Calculated properties

According to r2SCAN, WCuO3F2 (P2_1/m) has a calculated least direct gap of 1.92 eV.

According to r2SCAN, manganese iodate (Mn(IO3)2) (P2_1) has a calculated least direct gap of 2.07 eV.

At the HSE06+D3 level, antimony(III) fluoride (SbF3) (R-3) shows a calculated least direct gap of 6.58 eV, a density of 4.33 g/cm³ and an energy above competing phases of 49 meV/atom. In the lab, SbF3 (orthorhombic, Ama2) shows a density of 4.379 g/cm³ (294 K).

At the r2SCAN level, strontium diazide (Sr(N3)2) (I422) shows a calculated least direct gap of 4.37 eV.

At the HSE06 level, potassium sodium titanium oxide (KNaTi2O5) (Cm) shows a calculated least direct gap of 5.11 eV.

According to r²SCANh, NaAgGa2O4 (I-4) has a calculated least direct gap of 2.58 eV, a density of 5.27 g/cm³ and an energy above competing phases of 42 meV/atom.

According to PBE0, barium strontium fluoride (BaSr2F6) (P-62m) has a calculated least direct gap of 9.51 eV and a density of 4.93 g/cm³.

At the HSE06 level, potassium silver bismuth oxide (KAgBi2O4) (C2/m) shows a calculated least direct gap of 3.09 eV.

At the HSE06 level, lithium tungsten oxide-IV shows a calculated least direct gap of 5.36 eV.

At the HSE06 level, Nb2Na5Se8I5 (P1) shows a calculated least direct gap of 1.72 eV.

According to HSE06, RhTaO4 (I41md) has a calculated least direct gap of 2.75 eV.

At the r²SCAN+rVV10 level, LiCo(CN2)2 (C2/c) shows a calculated least direct gap of 1.22 eV.

According to r²SCAN+rVV10, KSi2O4Br (R-3m) has a calculated least direct gap of 3.98 eV.

According to r²SCAN+U, KAgFe2O4 (P-3m1) has a calculated least direct gap of 1.82 eV.

According to HSE06, magnesium beryllium selenide (Mg2BeSe3) (Cmc2_1) has a calculated least direct gap of 3.90 eV.

According to HSE06+D3, Ga4SiAs2S (I-42m) has a calculated least direct gap of 2.01 eV, a density of 4.72 g/cm³ and an energy above competing phases of 39 meV/atom.

At the r2SCAN level, beryllium manganese chromium oxide (BeMnCrO4) (Pnma) shows a calculated least direct gap of 0.69 eV.

According to HSE06, lithium zinc tin antimonide (Li5ZnSnSb) (R3m) has a calculated least direct gap of 0.89 eV.

At the HSE06 level, CdSb2O6 (P-31m) shows a calculated least direct gap of 3.84 eV.

According to r2SCAN, Cs2TaSbO6 (C2/m) has a calculated least direct gap of 4.04 eV.

According to r2SCAN, CoGeO4H (P2_1) (no spin) has a calculated least direct gap of 1.73 eV.

At the HSE06 level, TaLiOCl4 (C2/c) shows a calculated least direct gap of 4.16 eV.

At the r²SCAN+rVV10 level, Sb2SeS2 (C2) shows a calculated least direct gap of 1.17 eV. When Sb2SeS2 (alloy, Pnma) is measured, the band gap is 1.42 eV (film, optical transmission).

At the HSE06 level, magnesium rhodium fluoride (MgRhF7) (Imma) shows a calculated least direct gap of 2.29 eV.

At the PBE0 level, BeCO3 (Ama2) shows a calculated least direct gap of 8.84 eV, a density of 2.21 g/cm³ and an energy above competing phases of 12 meV/atom.

According to HSE06, cubic calcium zirconium hexafluoride (Fm-3m) has a calculated least direct gap of 9.26 eV.

According to r²SCAN+rVV10, Ba2SbBSe5 (C2) has a calculated least direct gap of 1.74 eV.

At the HSE06 level, SrC2O5 (C2) shows a calculated least direct gap of 6.92 eV, a density of 2.84 g/cm³ and an energy above competing phases of 98 meV/atom.

At the PBE level, potassium copper manganese sulfide (KCuMn2S3) (Fmmm) shows a calculated least direct gap of 0.87 eV.

According to r²SCAN+U, manganese(IV) oxide (MnO2) (I4_1/amd) has a calculated least direct gap of 1.16 eV. Experimentally, MnO2 (pyrolusite, P42/mnm) has a band gap of 0.25 eV.

According to r²SCAN+rVV10, VCl2 (Fd-3m) has a calculated least direct gap of 2.39 eV.

At the HSEsol level, BaYAgSe3 (Cmcm) shows a calculated least direct gap of 2.28 eV, a density of 6.05 g/cm³ and an energy above competing phases of -29 meV/atom.